Simulation summary

rigid-ion Morse (force field) gives barium zincate [P3m1, No. 156] (under 0.5 GPa pressure) (remark: doubtful: it relaxed to a cell whose proportions differ from the given one's by over 8%) a volume of 18.0 Å³ per atom. As measured, BaZnO2 (P3121) at ambient pressure has a volume of 17.00 Å³/atom (diffraction).
SevenNet-l3i5 (machine-learned potential) predicts that Si2GeO6 [C222] (+2.4% biaxial strain in the (100) plane) has a volume of 15.2 Å³ per atom.
PET-OMat-S (machine-learned potential) gives cotunnite (lead(II) chloride) a volume of 28.2 Å³ per atom. Experiment gives it a volume of 25.91 Å³/atom (diffraction).
GGA-PBE gives BaFe2Al9 [P6/mmm, No. 191] a volume of 18.2 Å³ per atom.
GGA-PBEsol gives VCoNiSi3 [R3m, No. 160] (+3.6% [0001] uniaxial strain) a volume of 13.1 Å³ per atom.
PET-OMAD-S+D3(BJ) (machine-learned potential) predicts that Zr3HfO8 [P4/mmm] (at 6 GPa) has a volume of 10.4 Å³ per atom.
MACE-MPA-0 (machine-learned potential) gives KLaRu2O6 [P4/mmm] a volume of 12.7 Å³ per atom.
LDA predicts that Ag3Cu2NiSn2 [Pmm2, No. 25] (under biaxial strain of -1.5% in the (010) plane) has a volume of 15.3 Å³ per atom.
PET-OMat-S (machine-learned potential) predicts that Fe2CoPd5 [P4/mmm] has a volume of 14.1 Å³ per atom.
rigid-ion Morse (force field) predicts that MgZnO2 [P4mm, No. 99] has a volume of 9.3 Å³ per atom.
GGA-PBEsol gives Ni9Al2Ge [P4/mmm, No. 123] (under biaxial strain of +0.75% in the (100) plane) a volume of 11.0 Å³ per atom.
SevenNet-0 (machine-learned potential) gives Cs2AuCuO2 [C2/m, No. 12] a volume of 29.2 Å³ per atom.